SrSbS2Cl [C2/m] by GGA-PBEsol -> elastic Debye temperature 197.1 K, hole mass (harmonic mean over directions) 3.167 m_e
AlMo5 [Cmmm] by GGA-PBEsol -> bulk modulus 239 GPa
SrNbNO2 [P4mm], shear strain of +4.5% between the [100] and [001] directions by HSE -> calculated smallest direct gap 3.376 eV [measured: unstrained SrNbNO2 (perovskite, I4/mcm): band gap = 1.8 eV (powder, UV-vis diffuse reflectance spectroscopy)]
Ba4SbI4Cl [Immm] by GGA-PBEsol -> formation energy -1.9 eV/atom
arsenopyrite-type iridium dinitride, -0.75% [100] uniaxial strain by GGA-PBEsol -> energy relative to the unstrained cell 1.202 meV/atom, uniaxial stress, positive in tension -5.674 GPa
Ta2Zr2VN5 [P-6m2] by GGA-PBEsol -> formation energy -1.3 eV/atom
MgZn2Sn2Se5 [R3m] by GGA-PBEsol (remark: without LO-TO splitting) -> highest zone-center phonon 254 cm-1
MgPO3 [R-3] by SevenNet-0 (machine-learned potential) -> lowest optical phonon at the zone centre (negative if imaginary) -359.1 cm⁻¹
Cs2PdH4 [P42/mnm], +2.4% [001] uniaxial strain by GGA-PBEsol -> lowest optical phonon at the zone centre (negative if imaginary) 30.69 cm⁻¹, mean electronic relative permittivity 3.027, long-wavelength refractive index (mean over directions) 1.740, birefringence (extraordinary less ordinary index) 0.025
ZrNbCSi [P-3m1] by DFT-LDA -> calculated band gap 0.0 eV
TiCu3Zn4 [P4/mmm] by rVV10 -> density of states within about 0.2 eV of the Fermi level 0.514 states/eV per atom
Na2BaSrSb2 [P-4m2], same cell size and shape as Na2BaSrAs2 by N12 -> lowest optical phonon at the zone centre (negative if imaginary) 55.38 cm⁻¹
Ge2As2Te5 [P-3m1] by HSE -> calculated smallest direct gap 0.638 eV
zinc metatitanate [Cmc21], +3% axial strain along [010] at fixed cross-section by OFR2 -> calculated smallest direct gap 2.552 eV [measured: unstrained ZnTiO3 (R-3): band gap = 3.1 eV]
RhNiAl2 [Pmma] by optB86b-vdW -> density of states within about 0.2 eV of the Fermi level 0.423 states/eV per atom, energy relative to the P4/mmm structure 1.72 meV/atom
Ga2TaNbO8 [Cm] by GGA-PBEsol -> mean electronic relative permittivity 4.429, long-wavelength refractive index (mean over directions) 2.104
Co4Ti3Mn [Im-3m] by r²SCAN -> formation energy -0.4 eV/atom
Nb4Ir [I4/m] by DFT-LDA -> density of states within about 0.2 eV of the Fermi level 0.631 states/eV per atom
TiPdNiIn [F-43m] by r²SCAN -> lowest optical phonon at the zone centre (negative if imaginary) 94.82 cm⁻¹
CsKPbF6 [P3m1] by TPSS (remark: doubtful) -> hole mass (harmonic mean over directions) 7.791 m_e
WTe2 [R3m], +3% biaxial strain in the (0001) plane, other dimensions held by rev-vdW-DF2 -> energy relative to the unstrained cell 20.32 meV/atom, mean in-plane stress, positive in tension 4.219 GPa
KClF6 [R-3] by r2SCAN+D3(BJ) -> lowest optical phonon at the zone centre (negative if imaginary) 73.69 cm⁻¹, mean electronic relative permittivity 2.515, long-wavelength refractive index (mean over directions) 1.586, birefringence (extraordinary less ordinary index) 0.034
WPd4 [I4/m] by MACE-MPA-0 (machine-learned potential) -> elastic constant C44 125.8 GPa, Poisson's ratio (Hill average) 0.324, longitudinal speed of sound in a polycrystal 4.957 km/s, transverse speed of sound in a polycrystal 2.530 km/s, elastic Debye temperature 340.3 K
Li2TaNbO6 [Amm2], (001) biaxial strain, ε = -0.5% by r²SCAN -> lattice constant a 5.617 Å, lattice constant b 6.529 Å, lattice constant c 7.590 Å, density 4.578 g/cm³, mean distance to the nearest neighbour 1.895 Å, shortest distance from Ta to its first shell of neighbours 1.785 Å